How well do first-principles methods describe EuAuCd (Pnma)?

Volume. Calculations give 24.8 Å³/atom with r²SCAN, 26.31 Å³/atom with PBE+U and 25.4 Å³/atom with GGA-PBE. Measurements give 24.91 Å³/atom (diffraction).